Calculated properties

compound	space group	case	functional	remark	result	measured
Ni2Au3CuSn6	P-31m	Ag substituting for Au (next to 2 Ni and 6 Sn), 1 in 9	r²SCAN	-	density of states within about 0.4 eV of the Fermi level 0.387 states/eV per atom	-
Ti3NiS6	R-3	Pt dopant on a Ti site (Pt_Ti) (site 2 of 2), with 16.7% platinum	r²SCAN	-	density of states within about 0.4 eV of the Fermi level 0.502 states/eV per atom	-
Sc4ZrCu	P4/mmm	Pt dopant on a Cu site (Pt_Cu), 1 of 4 replaced	r²SCAN	-	density of states within about 0.4 eV of the Fermi level 1.214 states/eV per atom	-
TaAl	P63/mmc	-	SCAN+rVV10	-	density of states within about 0.4 eV of the Fermi level 0.487 states/eV per atom	-
ordered Mg0.5Zn0.5Ni2	F-43m	In dopant on a Zn site (In_Zn), 1 of 4 replaced	HSE06	-	density of states within about 0.4 eV of the Fermi level 0.630 states/eV per atom	-
KZn4Bi3	R-3m	-	GGA-PBEsol	-	density of states within about 0.4 eV of the Fermi level 0.208 states/eV per atom	-
RuRhNiAl3	P4mm	Cd dopant on an Al site (Cd_Al) (next to 6 Al, 4 Ni and 4 Ru), 1 of 12 replaced	r2SCAN+rVV10	-	density of states within about 0.4 eV of the Fermi level 0.332 states/eV per atom	-
Pd2AuSn4	R-3m	-	rev-vdW-DF2	-	density of states within about 0.4 eV of the Fermi level 0.353 states/eV per atom	-
MnAu3Cu4	Pmma	-	r2SCAN+rVV10	-	density of states within about 0.4 eV of the Fermi level 0.325 states/eV per atom; spin polarisation near the Fermi level -13.00 %; largest spin moment on one atom 4.205 μB	-
Ti3AlC	R-3m	Ni dopant on an Al site (Ni_Al), 1 of 7 replaced	r²SCAN	-	density of states within about 0.4 eV of the Fermi level 0.632 states/eV per atom	-
TaRhZn2	P4mm	-	r2SCAN+D3(BJ)	-	density of states within about 0.4 eV of the Fermi level 0.413 states/eV per atom	-
Ni8InSn2	Immm	neutral vacant Ni site (Va_Ni) (11-fold site), 33-atom host supercell	r²SCAN	-	density of states within about 0.4 eV of the Fermi level 0.890 states/eV per atom	-
Heusler FeCo2Ga	-	Na dopant on a Fe site (Na_Fe), 1 of 8 replaced	GGA-PBEsol	doubtful: the average over energy may be far from the value at the Fermi level itself, and can even change the other way	density of states within about 0.4 eV of the Fermi level 0.525 states/eV per atom; spin polarisation near the Fermi level 0.48 %	-
CrRh8	I4/mmm	-	LDA	-	density of states within about 0.4 eV of the Fermi level 1.096 states/eV per atom	-
TaRhSi	Pnma	Nb dopant on a Ta site (Nb_Ta), 1 of 8 replaced	rev-vdW-DF2	doubtful: the average over energy may be far from the value at the Fermi level itself, and can even change the other way	density of states within about 0.4 eV of the Fermi level 0.348 states/eV per atom	-
Ti2FeRh5B2	P4/mbm	neutral Fe-on-Ti antisite (Fe_Ti), 40-atom host supercell	HSE12	-	density of states within about 0.4 eV of the Fermi level 0.152 states/eV per atom; spin polarisation near the Fermi level 20.70 %; net spin moment of the cell 23.5 μB; largest spin moment on one atom 3.749 μB	-
YGeBi	Cmcm	neutral vacant Y site (Va_Y), 30-atom host supercell	LDA	-	density of states within about 0.4 eV of the Fermi level 0.404 states/eV per atom	-
ScAlGe	I4/mmm	Si dopant on a Ge site (Si_Ge), 1 of 10 replaced	BEEF-vdW	-	density of states within about 0.4 eV of the Fermi level 0.406 states/eV per atom	-
MnCoGe	P31m	-	LDA	-	density of states within about 0.4 eV of the Fermi level 0.620 states/eV per atom; spin polarisation near the Fermi level -37.56 %; largest spin moment on one atom 3.415 μB	MnCoGe (hexagonal Ni2In-type, P63/mmc): ordered moment 2.4 μB (for Mn, NMR)
Sn4SbAs2	I-42m	In dopant on a Sb site (In_Sb), 1 of 5 replaced	r²SCAN	-	density of states within about 0.4 eV of the Fermi level 0.287 states/eV per atom	-
Zr3Ir	Pm-3n	-	r²SCAN	-	density of states within about 0.4 eV of the Fermi level 1.145 states/eV per atom	-
ordered Sn0.25Ge0.625Si0.125	Pm	As dopant on a Sn site (As_Sn) (next to 2 Ge and 2 Si), with 12.5% arsenic	HSE06	-	density of states within about 0.4 eV of the Fermi level 0.159 states/eV per atom	-
CaMnIn4S8	R3m	-	HSE06	not the ground state	density of states within about 0.4 eV of the Fermi level 0.015 states/eV per atom; largest spin moment on one atom 4.555 μB	-
SrMgHfPt2	I-4m2	Co dopant on a Pt site (Co_Pt), 1 of 10 replaced	GGA-PBEsol	-	density of states within about 0.4 eV of the Fermi level 0.649 states/eV per atom	-
LaIr4Se8	R-3m	-	vdW-DF2	-	density of states within about 0.4 eV of the Fermi level 0.465 states/eV per atom	-
NbW3S4Se4	P-6m2	neutral vacant Se site (Va_Se) (site 1 of 2), 36-atom host supercell	rev-vdW-DF2	-	density of states within about 0.4 eV of the Fermi level 0.275 states/eV per atom	-
Si7C3	Cm	Bi dopant on a Si site (Bi_Si) (site 4 of 7), 1 of 21 replaced	r2SCAN+D3(BJ)-ATM	-	density of states within about 0.4 eV of the Fermi level 0.118 states/eV per atom	-
Sc2MoGa5	I4mm	Mg substituting for Sc, 1 in 8	HSE06	-	density of states within about 0.4 eV of the Fermi level 0.295 states/eV per atom	-
Ag5Cu3	R-3m	-	BEEF-vdW	-	density of states within about 0.4 eV of the Fermi level 0.306 states/eV per atom	-
CsHg	P-1	Cd dopant on a Hg site (Cd_Hg) (9-fold site), 1 of 16 replaced	HISS	-	density of states within about 0.4 eV of the Fermi level 0.613 states/eV per atom	-
Hf4SnSe8Te2	P3m1	Br dopant on a Te site (Br_Te) (site 1 of 2), 1 of 6 replaced	rev-vdW-DF2	-	density of states within about 0.4 eV of the Fermi level 0.186 states/eV per atom	-
Pb3CdSn2Te6	Pm	neutral vacant Te site (Va_Te) (next to 3 Pb and 3 Sn), 24-atom host supercell	r²SCAN	-	density of states within about 0.4 eV of the Fermi level 0.177 states/eV per atom	-